DFT results

Formula & Space group & System & Functional & Remark & Result & experiment \\
\hline
La3Ni2S6 & No. 139 & under biaxial strain of -1.2% in the (001) plane & PBEsol+DMFT & - & largest long-lived d-shell local moment in the paramagnetic state 0.406 Bohr magnetons; maximum instantaneous local moment of a d shell 1.039 Bohr magnetons; ratio of the quasiparticle effective mass to the band mass 1.846 & - \\
CdIn5Pd2 & No. 38 & at p = 1 GPa & r2SCAN meta-GGA & - & theoretical Eg 0.00 eV & - \\
As4CdGa2Si & No. 121 & - & DFT (PBEsol) & - & elastic stiffness coefficient c13 52.78 GPa; elastic stiffness coefficient c33 98.81 GPa; elastic stiffness coefficient c44 48.77 GPa; νH 0.271; polycrystalline P-wave velocity 4.803 km s⁻¹; vt (polycrystal) 2.690 km s⁻¹ & - \\
Nb4Pd4Si3Ge & Pm & - & r2SCAN meta-GGA & - & DOS within ~0.4 eV of EF 0.535 states/eV per atom & - \\
HfNi2Si4Zr & No. 99 & at p = 2 GPa & DFT (PBEsol) & - & mean atomic volume 14.5 Å^3/atom & - \\
BiKLiTl & No. 160 & - & PET-OMAD-S (machine-learned potential) & - & softest optical mode frequency at q = 0 (negative if unstable) 72.68 1/cm & - \\
AgMn2Sc3 & No. 123 & - & PET-OMat-S (machine-learned potential) & - & elastic stiffness coefficient c44 47.55 GPa; νH 0.280; polycrystalline P-wave velocity 4.394 km s⁻¹; vt (polycrystal) 2.430 km s⁻¹; ΘD (elastic) 306.7 K & - \\
Bi2O6W & No. 12 & uniaxially strained by -4.5% along [010] & GW (G0W0@r2SCAN) & - & theoretical Eg 3.21 eV & - \\
Ac2SeTeH2 & P-3m1 & - & HSE06 hybrid DFT & - & elastic stiffness coefficient c33 104.9 GPa; elastic stiffness coefficient c44 45.67 GPa; νH 0.222; polycrystalline P-wave velocity 3.920 km s⁻¹; vt (polycrystal) 2.344 km s⁻¹; ΘD (elastic) 269.8 K & - \\
CdGeRb2Se4 & No. 82 & - & HSE06 hybrid DFT & - & lowest photon energy hν with α ≥ 10 μm⁻¹ 3.273 eV; reflectivity at 589 nm 15.95 %; refractive index n (λ = 589 nm) 2.330; optical extinction coefficient at a wavelength of 589 nm 0.000; refractive index n (λ = 193 nm) 2.181; optical extinction coefficient at a wavelength of 193 nm 1.499 & - \\
Ba3F2Sn & No. 63 & at p = 1 GPa & GW (G0W0@PBEsol) & - & theoretical Eg 1.30 eV & - \\
Xe & No. 229 & - & r2SCAN+D3(BJ) & - & conduction-band effective mass 0.41 m0 & - \\
B19 PtTi & No. 51 & - & LAK & doubtful: it includes the strain energy of another functional's geometry & enthalpy of formation -0.98 eV per atom & - \\
AuInNi2Sn4 & No. 164 & under biaxial strain of -1% in the (11-20) plane & HSE12 & - & DOS within ~0.2 eV of EF 0.322 states/eV per atom; strain energy 2.255 meV per atom; mean biaxial stress (tension positive) -1.724 GPa & - \\
Al4Rh3Ru & No. 123 & - & HSE06 hybrid DFT & - & elastic stiffness coefficient c33 403.4 GPa; elastic stiffness coefficient c44 125.0 GPa; νH 0.254; polycrystalline P-wave velocity 6.939 km s⁻¹; vt (polycrystal) 3.986 km s⁻¹; ΘD (elastic) 560.0 K & - \\
C3H3IN2O3 & No. 11 & at p = 4.5 GPa & DFT-LDA & - & theoretical Eg 2.19 eV & - \\
CsCl-type MnPd & - & under biaxial strain of -3% in the (111) plane & HSE06 hybrid DFT & not the ground state & theoretical Eg 0.00 eV & unstrained MnPd (P4/mmm): band gap 0 eV (metallic, no gap) \\
HgPd2Pt5 & No. 139 & - & DFT (PBEsol) & - & mean atomic volume 15.4 Å^3/atom & - \\
Li2Lu2Pd2SnSi & R3m & on the lattice of Li2Lu2Pd2SiGe & DFT (PBEsol) & - & G_Hill 61.62 GPa; polycrystalline Young's modulus (Hill) 159.7 GPa; elastic stiffness coefficient c11 229.4 GPa; elastic stiffness coefficient c12 89.53 GPa; elastic stiffness coefficient c13 70.01 GPa & - \\
Hf2Co2Zn & P4/mbm & - & r2SCAN meta-GGA & - & DOS within ~0.2 eV of EF 0.930 states/eV per atom & - \\
Nb4InAlC2 & P-6m2 & - & PET-OMat-S (machine-learned potential) & - & mean atomic volume 15.5 Å^3/atom & - \\
Bi4S3Te3 & Cm & - & HSE03 & - & theoretical minimum direct energy gap 0.624 eV & Bi2Te1.5S1.5 (alloy, R-3m): band gap 0.2 eV (ARPES at 10-80 K) \\
Ag2S3Si & No. 14 & uniaxially strained by +1% along [010] & HSE06 hybrid DFT & - & theoretical Eg 2.56 eV & - \\
OsTa2 & No. 164 & - & MACE-MPA-0 (machine-learned potential) & - & B0 307 GPa & - \\